Crystal  Symmetry  Case  Functional  Remark  Atomic volume [Å3/atom]  lab value
InAs  Cmcm  -  r2SCAN  -  24  InAs (F-43m): volume 27.79 Å³/atom (diffraction)
HfV3In2C2  P3m1  -  r2SCAN  -  14  -
GeH3BCl5PSi  P21/m  at 1 gigapascals  r2SCAN+D3(BJ)  -  21  -
Y2Pt3PdAl2  P3m1  -  vdW-DF2  -  20  -
TaCoNiPt  F-43m  -  BLYP  -  14  -
ZrTi6C2N5  Cm  ε_[010] = -1%, uniaxial  PBEsol  -  10  -
matlockite-type BaFI  P4/nmm  -  PET-OMAD-S+D3(BJ) (machine-learned potential)  -  27  volume 28.74 Å³/atom (diffraction)
SrZnSi  P-6m2  -  MACE-MPA-0 (machine-learned potential)  -  24  -
Ge5Si5C2  Cm  +1.6% uniaxial strain along [010]  PBEsol  -  18  -
beta-Ge3N4  -  +3% (11-20) biaxial strain  r2SCAN  -  13  -
SrTiO3  R3c  -  rigid-ion Morse (force field)  doubtful  12  SrTiO3 (Pm-3m): volume 11.91 Å³/atom (diffraction)
YOF  P4/nmm  -  PET-OMat-S (machine-learned potential)  -  12  YOF (R-3m): volume 13.10 Å³/atom (diffraction)
Al4N3P  Cm  -  r2SCAN  -  13  -
TiNi5  F-43m  -  PBEsol  -  11  -
rock-salt CaO  Fm-3m  -  PET-OMat-S (machine-learned potential)  -  14  volume 13.94 Å³/atom (298 K, diffraction)
La2AgAs2O  C2/m  ε_[001] = +1.6%, uniaxial  MACE-MPA-0+D3(BJ) (machine-learned potential)  -  22  -
Cu7S5SeTe  R3m  at 3 gigapascals  r2SCAN  -  18  -
BaSr2Hg4  Immm  -3% biaxial strain in the (001) plane  PBEsol  -  31  -
In3Se2S2  C2/m  -  PBEsol  -  25  -
Zr3PdNiCuAl3  P-6  +1.5% (11-20) biaxial strain  PBEsol  -  17  -
LaNi2Ga  P63/mmc  -  HISS  -  18  -
FePt3  P4/mmm  -  rVV10  -  15  FePt3 (Pm-3m): volume 14.42 Å³/atom (diffraction)
ordered Hg0.5Zn0.5O  R-3m  -2.4% (10-10) biaxial strain  r2SCAN  doubtful: a label or description may not fit the structure that was computed  13  -
Li2LaSi2  P4/mmm  -  PET-OMAD-S (machine-learned potential)  -  20  -
Ca4Ni4Pb  C2/m  -  HSE06  -  22  -
FeCo3Pd3  Imm2  at 12 GPa  EAM (force field)  -  12  -
Lu3Ru2Zn4  C2/m  -  r2SCAN+SOC  -  18  -
CeNi2P2  I4/mmm  -1.6% biaxial strain in the (100) plane  r2SCAN  -  14  -
CaHfPb2O6  F-43m  -  PBEsol  doubtful: two programs disagree under PBEsol  14  -
Mo3Sn2S3Se7  P3m1  -  rev-vdW-DF2  -  22  -
Ti3Pt3Ge2Si  Imm2  -  SevenNet-l3i5 (machine-learned potential)  -  18  -
ZrTaNi2Au2Al2  P3m1  -  LDA  -  15  -